Simulation summary

Compound & Space group & Case & Method & Remark & Result & measured \\
\hline
Mg4SnSiO8 & F-43m & -1.5% biaxial strain in the (001) plane & PBE+D3(BJ) & doubtful & reciprocal of the direction-averaged inverse hole effective mass 2.794 m₀ & - \\
D022 tantalum trialuminide & - & - & DFT-PBE & - & min. optical phonon freq. at Γ (imag. as negative) 156.8 1/cm & - \\
alpha-BeCl2 & Ibam & +2% biaxial strain in the (100) plane & r2SCAN+D3(BJ) & without LO-TO splitting & highest optical phonon frequency at Γ 682 1/cm & - \\
LaNbInC & P63mc & - & SevenNet-0 (machine-learned potential) & - & bulk modulus B_0 79 GPa & - \\
Zn2AgBiO4 & Pmc21 & (001) biaxial strain, ε = +4.5% & DFT-PBEsol & - & volume 14 Å^3/atom & - \\
InGaAl2Sb4 & P3m1 & P3m1 configuration, 30% heteroatomic pairs & DFT-PBEsol & - & volume 30 Å^3/atom & - \\
HfNbTi2Si4 & Pmmm & (001) biaxial strain, ε = +1% & DFT-PBEsol & - & DOS within ~0.2 eV of E_F 0.573 states/eV per atom; energy relative to the unstrained structure 1.418 meV atom⁻¹; mean in-plane stress σ_∥ (positive = tensile) 1.504 GPa & - \\
Al5InSb4As2 & Cm & - & PET-OMat-S (machine-learned potential) & - & bulk modulus B_0 51 GPa & - \\
Ba2LaMn2O7 & I4/mmm & - & PBE+U & - & maximum local spin moment 3.580 Bohr magnetons & - \\
fluorite-type PtSn2 & Fm-3m & - & DFT-r2SCAN & - & volume 23 Å^3/atom & volume = 22.19 Å³/atom (diffraction) \\
BaCu2S2 & I4/mmm & +2% strain applied along the [100] axis & PBE+D3 & - & min. optical phonon freq. at Γ (imag. as negative) 73.62 1/cm & - \\
Mg3Sb2As2P2 & Cmm2 & +0.5% strain applied along the [010] axis & MACE-MPA-0 (machine-learned potential) & - & energy relative to the unstrained structure 0.068 meV atom⁻¹; σ (uniaxial, tension positive) 0.162 GPa & - \\
BaLi2 & P6/mmm & on the lattice of BaAu2 & SCAN & - & DOS within ~0.2 eV of E_F 0.667 states/eV per atom; average v_F 4.258 10⁵ m/s & - \\
InGaAl2O6 & P-3m1 & - & MACE-MPA-0 (machine-learned potential) & - & G_VRH 89.24 GPa; VRH-averaged elastic modulus E 231.1 GPa; C11 288.9 GPa; C12 158.5 GPa; C13 119.0 GPa; C33 318.4 GPa & - \\
Zr10Sn7 & P-31m & - & SCAN & doubtful: it includes the strain energy of another functional's geometry & formation energy per atom -0.7 eV atom⁻¹ & - \\
LaNdBi2 & R-3m & (0001) biaxial strain, ε = -1.5% & DFT-PBE & - & average v_F 1.419 10⁵ m/s; maximum local spin moment 3.047 Bohr magnetons; energy relative to the unstrained structure -14.63 meV atom⁻¹; mean in-plane stress σ_∥ (positive = tensile) -1.007 GPa & - \\
RhCuAl4 & P4/mmm & - & DFT-PBEsol & - & volume 16 Å^3/atom & - \\
Li4NaF5 & I4/mmm & strained +1.12% in shear between [001] and [100] & HSE06+D3(BJ) & - & calculated E_gap 10.2 eV & - \\
CoCu & P-6m2 & - & DFT-PBE & doubtful: it includes the strain energy of another functional's geometry & formation energy per atom 0.2 eV atom⁻¹ & - \\
NiAs-type nickel antimonide & - & +1% strain applied along the [0001] axis & DFT-PBEsol & - & DOS within ~0.2 eV of E_F 0.494 states/eV per atom; average v_F 6.245 10⁵ m/s; energy relative to the unstrained structure 0.565 meV atom⁻¹; σ (uniaxial, tension positive) 1.393 GPa & - \\
RuMoS5 & I4mm & - & DFT-PBEsol & - & calculated E_gap 0.0 eV & - \\
In2Ga2Al3P7 & I-4m2 & - & DFT-PBEsol & doubtful & electron effective mass m* 0.35 m₀ & - \\
TiMo2NbO8 & C2/m & - & BLYP & not the ground state; doubtful: it includes the strain energy of another functional's geometry & formation energy per atom -2.6 eV atom⁻¹ & - \\
Pt4Pd2Ge3 & Amm2 & - & DFT-PBE & - & calculated E_gap 0.0 eV & - \\
HfSnSi2O8 & I-4m2 & - & DFT-PBEsol & - & electron effective mass m* 0.40 m₀ & - \\
PbCaHf2O6 & P4/mmm & - & DFT-PBEsol & doubtful & reciprocal of the direction-averaged inverse hole effective mass 0.519 m₀ & - \\
CsPbBr2Cl & P4/mmm & +1.6% biaxial strain in (100), no Poisson relaxation & PBEsol0 & - & calculated smallest valence-to-conduction band gap at the same k-point 3.264 eV & unstrained CsPbBr2Cl (alloy, Pnma): band gap = 2.59 eV \\
AlB2-type LuB2 & P6/mmm & -1.5% biaxial strain in the (0001) plane & DFT-PBEsol & - & calculated E_gap 0.0 eV & - \\
Zn2TiGeO6 & R3 & - & MACE-MPA-0 (machine-learned potential) & - & min. optical phonon freq. at Γ (imag. as negative) 105.8 1/cm & - \\
Li2H2SbCl & Pm & under 2.5 GPa & DFT-PBE & - & ρ 3.069 g/cm³; average nearest-neighbor distance 1.990 Å; shortest Sb nearest-neighbour distance 1.734 Å; distance from antimony to the furthest atom in its first coordination sphere 1.734 Å; relative volume change -18.13 % & - \\
GaAl2 & P-3m1 & - & DFT-PBE & - & min. optical phonon freq. at Γ (imag. as negative) 63.12 1/cm & - \\
Mg2Zn4SSe5 & P3m1 & - & DFT (LDA) & - & calculated smallest valence-to-conduction band gap at the same k-point 1.629 eV & - \\